| Crystal | Symmetry | System | Functional | Remark | Result | experiment |
|---|---|---|---|---|---|---|
| ordered Hg₀.₅Zn₀.₅Se | Pmc2₁, #26 | - | HSE | - | calculated smallest direct gap 0.914 eV | - |
| HgZn₄Se₃Te₂ | Imm2, #44 | - | PET-OMat-S (machine-learned potential) | - | shear modulus (Hill average) 21.38 GPa; Young's modulus (Hill average) 55.66 GPa; Poisson's ratio (Hill average) 0.302; longitudinal speed of sound in a polycrystal 3.600 km/s; transverse speed of sound in a polycrystal 1.919 km/s; elastic Debye temperature 212.0 K | - |
| MgZn₂O₃ | Cmc2₁, #36 | - | r²SCAN | - | calculated band gap 1.91 eV | MgZn2O3 (alloy, P63mc): band gap 3.99 eV (film, optical transmission) |
| SrNiRuGe2 | I-4m2 | +3% biaxial strain in the (001) plane | MACE-MPA-0 (machine-learned potential) | - | energy relative to the unstrained cell 10.73 meV/atom; mean in-plane stress, positive in tension 3.014 GPa | - |
| ordered Hg₀.₇₅Zn₀.₂₅Te | Pm, #6 | - | GAM | without LO-TO splitting | highest zone-center phonon frequency 137 cm⁻¹ | - |
| ordered Sc₀.₄Ga₀.₆N | Imm2, #44 | - | r²SCAN | - | static dielectric constant 11.2 | - |
| Mg2Y2HgAu3 | I4mm | - | HSE12s | - | volume 21.3 Å³ per atom | - |
| AlTaO₄ | C2/m, #12 | - | r²SCAN | - | volume 11.7 Å³ per atom | volume 11.73 Å³/atom (diffraction) |
| CaMnF₆ | R3̄m, #166 | - | HSE | - | largest spin moment on one atom 2.647 μB | - |
| MgAs₂O₆ | P3̄1m, #162 | - | HSE | - | calculated band gap 5.21 eV | - |
| ordered Sn₀.₂₅Ge₀.₆₂₅Si₀.₁₂₅ | P3m1, #156 | +3% uniaxial strain along [0001], other dimensions held | PET-OMat-S (machine-learned potential) | without LO-TO splitting | highest zone-center phonon frequency 337 cm⁻¹ | - |
| Ag₂HgSiSe₃Te | Cm, #8 | - | r²SCAN | - | shortest distance from Se to its first shell of neighbours 2.285 Å; longest distance from Se to its first shell of neighbours 2.775 Å | - |
| Nb3Ir2NiZnAl2 | Amm2 | - | MACE-MPA-0 (machine-learned potential) | - | shear modulus (Hill average) 73.36 GPa; Young's modulus (Hill average) 193.2 GPa; Poisson's ratio (Hill average) 0.317; longitudinal speed of sound in a polycrystal 5.203 km/s; transverse speed of sound in a polycrystal 2.693 km/s; elastic Debye temperature 361.2 K | - |
| YAlWS6 | P312 | - | GGA-PBEsol | - | elastic constant C44 25.89 GPa; Poisson's ratio (Hill average) 0.368; longitudinal speed of sound in a polycrystal 4.817 km/s; transverse speed of sound in a polycrystal 2.202 km/s; elastic Debye temperature 268.6 K | - |
| SnPbSi | Imm2, #44 | on the lattice of SnGeSi | SevenNet-l3i5 (machine-learned potential) | - | lowest optical phonon at the zone centre (negative if imaginary) -46.00 cm⁻¹ | - |
| Cs₃RbTlBr₅ | P1, #1 | - | MACE-MPA-0 (machine-learned potential) | - | bulk modulus 10 GPa | - |
| CoCuAl2 | Fm-3m | - | SCAN | - | density of states within about 0.2 eV of the Fermi level 0.508 states/eV per atom; mean Fermi velocity 5.564 10⁵ m/s | - |
| Cu₂Tl₂Se₃S | C2, #5 | at 4 GPa | SevenNet-l3i5 (machine-learned potential) | - | volume 23.8 Å³ per atom | - |
| BaCaSnO₄ | Cmcm, #63 | - | HSE | - | calculated band gap 4.36 eV | - |
| Nb8AsP7 | Cmm2 | +0.8% biaxial strain in the (010) plane | r²SCAN | without LO-TO splitting | highest zone-center phonon frequency 385 cm⁻¹ | - |
| MgHf₂Au₃ | P4/mmm, #123 | at 7.5 GPa | GGA-PBEsol | - | volume 17.3 Å³ per atom | - |
| YZrB₄ | P6/mmm, #191 | - | mBEEF | - | volume 11.0 Å³ per atom | - |
| In₄GaBSb₆ | C222, #21 | - | GGA-PBEsol | - | bulk modulus 49 GPa | - |
| SnGeSi₂O₈ | C2/m, #12 | - | GGA-PBEsol | - | transverse speed of sound in a polycrystal 5.105 km/s; elastic Debye temperature 804.0 K | - |
| HP-clinoenstatite MgSiO₃ | - | - | HSE | - | volume 10.2 Å³ per atom | MgSiO3 (Pbca): volume 10.42 Å³/atom (diffraction) |
| Ba₂TeSe₂S | P1, #1 | - | SCAN | doubtful: it includes the strain energy of another functional's geometry | energy of mixing from Ba2Se3S and Ba2Te3S in the P1 structure 0.812 meV/atom | - |
| Ta2Ti3CN4 | P3m1 | - | GGA-PBEsol | - | volume 10.2 Å³ per atom | - |
| Ga₇P₅As₂ | R3m, #160 | - | r²SCAN | - | lattice constant a 3.898 Å; lattice constant c 66.85 Å; density 4.490 g/cm³; mean distance to the nearest neighbour 2.374 Å | - |
| GeV3C3Sn | Amm2 | - | GGA-PBEsol | without LO-TO splitting | highest zone-center phonon frequency 662 cm⁻¹ | - |
| CrPt4 | I4/m | - | HSEsol | not the ground state | volume 14.7 Å³ per atom | - |
| Ti₄IrZn₃ | P4/mmm, #123 | - | rev-vdW-DF2 | doubtful: it includes the strain energy of another functional's geometry | formation energy -0.36 eV per atom | - |
| CrRu5 | Cmmm | - | r²SCAN | - | formation energy 0.17 eV per atom | - |